Computed values

AgCuGeSe3 [Cc] / hybrid DFT (HSE06) / calculated band gap: 0.45 eV
LiMg2InSb4 [Pc], (012) surface / DFT (r2SCAN) (remark: perhaps lowered by a distortion) / surface energy: 0.47 J/m²
Zn₂InPSe₂ [Imm2, orthorhombic] / r²SCAN+rVV10 / volume: 23.5 Å³ per atom
MnCd₂In₄Pb₂ [C2/m, monoclinic] / DFT (r2SCAN) / formation energy: 0.06 eV per atom
Cu₃VTeS₃ [R3m, rhombohedral] / r²SCAN+rVV10 / magnetic moment: 0.00 μB per atom
KAlO₂ [Pbca, orthorhombic] / r²SCAN+rVV10 / magnetic moment: 0.00 μB per atom
Pt3Ga2Sb [Cmcm] / r²SCAN+rVV10 / formation energy: -0.59 eV per atom
Pt₁₅Sn₁₄S₁₈ [R3, rhombohedral] / DFT (r2SCAN) / bulk modulus: 100 GPa
CaRu₂O₆ [P3̄1m, trigonal] / DFT (r2SCAN) / largest atomic moment: 1.43 μB / magnetisation: 0.00 T / lead of parallel spins over the best other order: -159 meV per magnetic atom
K6NaGeVO8 [P21] / hybrid DFT (HSE06) / calculated least direct gap: 4.63 eV / density: 2.68 g/cm³ / energy above competing phases: 31 meV/atom
Al₂SiC [R3m, rhombohedral] / DFT (r2SCAN) / magnetic moment: 0.00 μB per atom
MgSnO₂F₂ [Pmma, orthorhombic], element: Sn / r²SCAN, harmonic / lowest optical phonon at Γ (negative if imaginary) by r2SCAN: 30 cm⁻¹ / highest phonon at Γ without the LO shift by r2SCAN: 787 cm⁻¹ / lowest phonon among the waves that double the cell (negative if imaginary) by r2SCAN: 12 cm⁻¹ / most imaginary phonon (negative, or 0 if there is none) by r2SCAN: 0 cm⁻¹ / top of the phonon spectrum by r2SCAN: 792 cm⁻¹ / mean phonon frequency by r2SCAN: 350 cm⁻¹
Ti₃Cu [P4/mmm, tetragonal] / DFT (r2SCAN) / volume: 16.0 Å³ per atom; vs experimental value: volume 15.53 Å³/atom (diffraction)
Ca3Ga2Si3O12 [Ia-3d], (110) surface / DFT (r2SCAN) / ionization energy: 6.00 eV
KNi₂In₉ (101̄1) surface [P6/mmm, hexagonal], no spin / DFT (r2SCAN) / surface energy: 0.56 J/m²
Dy₂CuAg [Fm3̄m, cubic] / phonons alone in PBEsol, at 300 K / mean free path of electrons at 300 K: 6.8 nm